First-principles data

Crystal	Symmetry	Case	observed	Method	Remark	Average volume per atom [Å3/atom]
monoclinic Sr2MnWO6	P2_1/c	biaxial ε∥ = +2.4%, (100) plane	unstrained Sr2MnWO6 (P21/c): volume 12.92 Å³/atom (diffraction)	r²SCAN+rVV10	not the ground state	13.1
InAl4PSb4	R3m	-	-	PBEsol	-	28.4